DFT results

Calculations on the (100) surface of Pd2GeSi (space group P21) (9.9 Å film) with PBEsol yield a DOS within ~0.2 eV of EF of 0.355 states/eV per atom. Calculations on a nanosheet of monoclinic MoW₃S₆Se₂ (space group Cm) (N = 2 layers) with PBE+D3(BJ) yield an avg. NN distance rNN of 2.425 Å, a vertical height h between the lowest and highest atoms of 9.485 Å and a mean interlayer distance of 6.181 Å. With PET-OMat-S (machine-learned potential), we obtain for rhombohedral CdPb₃S₄ (space group R3̄m) an atomic volume of 25.4 Å3/atom. With PBE+D3, we obtain for monoclinic In₂Sb₂SeTe₅ (space group Cm) a formation energy per atom of -0.25 eV per atom. With MACE-MPA-0 (machine-learned potential), we obtain for rhombohedral Sn₈Sb₄Br₃Cl (space group R3̄m) an atomic volume of 31.7 Å3/atom. With HSE03, we obtain for a nanosheet of monoclinic SnSSe (space group P2₁/m) (N = 2 layers) a calculated bandgap energy of 1.29 eV. Experimentally, SnSSe (alloy, P-3m1) has a band gap of 1.59 eV (nanostructure, diffuse reflectance). With PET-MAD-S 1.6 (machine-learned potential), we obtain for a nanosheet of SnZrSe₂S₂ a mixing energy relative to isostructural ZrSnSe₄ and ZrSnS₄ sheets of 17.30 meV atom⁻¹. Calculations on the (110) surface plane of chalcopyrite magnesium silicon nitride (film 6.5 angstroms in thickness) with PBE0@PBE yield a calculated bandgap energy of 4.38 eV. In experiments on bulk MgSiN2 (wurtzite-type superstructure, orthorhombic, Pna21), the band gap is 5.6 eV (powder, X-ray absorption and emission spectroscopy). Calculations on the (110) surface plane of tetragonal NiPtFeMn (space group P4mm) (film 5.7 angstroms in thickness) with PBEsol yield a vacuum work function of 4.81 eV. With PET-OMat-S (machine-learned potential), we obtain for orthorhombic Ga₅AlAs₂Sb₄ (space group C222) an isotropic aggregate VP of 4.236 km/s, a polycrystalline transverse sound velocity of 2.492 km/s and a Debye temperature ΘD from the average sound velocity of 270.9 K. With PBE, we obtain for a B-for-C substitution (B_{C}) (site 1 of 6) in trigonal SnSi₅C₆ (space group P3m1) (substitution level 1/18) a ΔE_sub of 1.75 eV. With PBE+D3(BJ), we obtain for a sheet of InBiPCl (space group R3m) (2 layers) (remark: doubtful) a vacuum work function of 5.40 eV. With PBE, we obtain for the (112̄0) surface plane of rhombohedral germanium monosulfide (GeS) (space group R3m) (film 3.8 angstroms in thickness) a conduction band minimum below the vacuum level of 3.90 eV. As measured, GeS (Pnma) has an electron affinity of 4.11 eV (photoemission ionisation energy minus band gap). With PBE, we obtain for monoclinic CuPdIr₂B₂ (space group Cc) a DOS within ~0.4 eV of EF of 0.365 states/eV per atom. Calculations on a neutral W-on-Nb antisite defect (W_{Nb}) in orthorhombic WNbS₄ (space group Pmmn) (calculated in a cell of 24 atoms) with GFN1-xTB (tight binding) (remark: doubtful: it relaxed to a cell whose proportions differ from the given one's by over 8%) yield a DOS within ~0.4 eV of EF of 0.474 states/eV per atom. Calculations on the (110) surface of Pb2SnSe2Te (space group I4/mmm) (9.2 Å film) with PBE yield an ionization potential (IP) of 3.93 eV. Calculations on Co2RuNi2Si10 (space group Imm2) with GFN1-xTB (tight binding) yield a K0 of 126 GPa. Calculations on the (101̄0) surface plane of hcp copper (space group P6₃/mmc) (film 8.7 angstroms in thickness) with PBEsol yield a DOS within ~0.2 eV of EF of 0.371 states/eV per atom. Calculations on the (0001) surface plane of beta-germanium(IV) nitride (film 4.6 angstroms in thickness) with GLLB-SC yield a calculated bandgap energy of 1.62 eV. Calculations on Zr3Ta2C5 (space group R-3m) with PET-OMAD-S (machine-learned potential) yield a K0 of 248 GPa. Calculations on the (110) surface plane of tetragonal Al₂CuNi (space group P4/mmm) (film 6.2 angstroms in thickness) with PBEsol yield a vacuum work function of 4.64 eV. Calculations on the (010) surface plane of orthorhombic aluminium niobate (AlNbO₄) (space group Cmmm) (film 9.7 angstroms in thickness) with HSE06@PBE yield a calculated lowest direct band-gap energy E_dir of 3.494 eV. Calculations on a neutral Zr vacancy (V_{Zr}) in rock-salt zirconium monocarbide (32-atom simulation cell, Zr-rich chemical potentials) with PET-OMat-S (machine-learned potential) yield a ΔEf of 8.72 eV. With LDA, we obtain for tetragonal AlLaCaO₄ (space group I4mm) a calculated widest band gap in the vicinity of the Fermi level of 2.898 eV and a calculated HOMO-LUMO energy gap ΔEHL of 2.898 eV.